DFT results

When Ca15Cu16FeO32 (space group I4/mmm) is calculated with r²SCAN+U, the V/N is 11.6 A^3/atom. When rosiaite (lead metaantimonate) is calculated with HSE06, the calculated energy gap is 3.32 eV. As measured, it has a band gap of 3.54 eV (powder, UV-vis diffuse reflectance).